First-principles data

With r²SCANh, we obtain for hexagonal Sr₃Ca₃As₄Sb₂ (#189) a calculated smallest direct gap of 1.423 eV. Calculations on Ga3Al2AsNP3 (C2221) (+1% biaxial strain in the (001) plane) with HSE06 yield a calculated smallest direct gap of 1.879 eV. Calculations on SrPtBr6 (R-3) (on the lattice of SrNiBr6) with MS0 yield a calculated smallest direct gap of 1.899 eV. With WC, we obtain for cubic Sr₂ScNbO₆ (#225) a calculated smallest direct gap of 2.706 eV. Calculations on tetragonal Mg₂NaAlSe₄ (#121) (on the lattice of Mg2AgAlSe4) with HSE06 yield a calculated smallest direct gap of 3.862 eV. Calculations on InAl7As7Bi (Cm) with evGW0@r²SCAN yield a calculated smallest direct gap of 1.385 eV. Calculations on orthorhombic RuBi₂ (#58) with HSE06 (remark: doubtful) yield a calculated smallest direct gap of 0.625 eV. With r2SCAN, we obtain for orthorhombic Pb₂SnS₃ (#38) (-0.5% uniaxial strain along [001]) a calculated smallest direct gap of 0.942 eV. Calculations on trigonal C₆H₁₆ClN (#159) with r²SCAN+D4 yield a calculated smallest direct gap of 6.468 eV. Calculations on orthorhombic ordered Mg₀.₂₅Cd₀.₅Zn₀.₂₅Te (#25) with B3LYP yield a calculated smallest direct gap of 2.283 eV. Calculations on monoclinic InGaAl₄Sb₄As₂ (#8) with HSE06 yield a calculated smallest direct gap of 0.797 eV. Calculations on orthorhombic BaLaKS₃ (#63) (on the lattice of BaLaAgS3) with B3LYP yield a calculated smallest direct gap of 3.259 eV. With MVS, we obtain for tetragonal ordered Ba₀.₅Sr₀.₅TiSn₂O₆ (#107) (+2% biaxial strain in the (001) plane, other dimensions held) a calculated smallest direct gap of 1.907 eV. Calculations on orthorhombic MgPb₂SeTe₂ (#71) with HSE06 yield a calculated smallest direct gap of 1.353 eV and an orientationally averaged effective hole mass (harmonic average) of 0.201 m₀. With TASK, we obtain for tetragonal ordered BeS₀.₅Te₀.₅ (#122) a calculated smallest direct gap of 3.263 eV. With SCAN, we obtain for monoclinic In₂Ga₄Te₃S₃ (#8) (+6.75% shear strain between [010] and [001]) a calculated smallest direct gap of 1.385 eV. With HSE06+D3, we obtain for rhombohedral ordered Sc₂Se₁.₅Te₁.₅ (#166) (-0.75% biaxial strain in the (0001) plane) a calculated smallest direct gap of 1.896 eV, a strain energy per atom of 1.114 meV atom⁻¹ and an average in-plane stress (tensile positive) of -0.798 GPa. With HSE06, we obtain for orthorhombic Ti₃Ni₃GeSi₂ (#44) (on the lattice of Ti3Pt3GeSi2) a calculated smallest direct gap of 0.959 eV and a median photon energy of the optical transitions of 2.619 eV. With DD-r²SCANH, we obtain for hexagonal La2O3 (P-3m1) (+1.5% shear strain between [1-100] and [0001]) a calculated smallest direct gap of 6.175 eV. As measured, La2O3 (C-form, Ia-3) has an optical gap of 5.6 eV (film, onset of strong absorption, UV absorption edge). With HSE06, we obtain for monoclinic silica (#12) a calculated smallest direct gap of 7.344 eV. As measured, SiO2 (P42/mnm) has an optical gap of 8.75 eV (single crystal, 290 K, optical absorption threshold). Calculations on CSi4 (Imm2) (+4.5% biaxial strain in the (001) plane) with GFN1-xTB (tight binding) (remark: doubtful: the gap is so narrow that the bands may be crossed or inverted) yield a calculated smallest direct gap of 0.068 eV. Calculations on orthorhombic SrCdH₄F₈ (#22) with HSE06 yield a calculated smallest direct gap of 7.993 eV. With DD-r²SCANH, we obtain for CsClF6 (R-3) a calculated smallest direct gap of 7.041 eV and a median photon energy of the optical transitions of 10.70 eV. With HSE06, we obtain for trigonal Ge₂As₂Te₅ (#164) (+1.5% uniaxial strain along [0001]) a calculated smallest direct gap of 0.657 eV.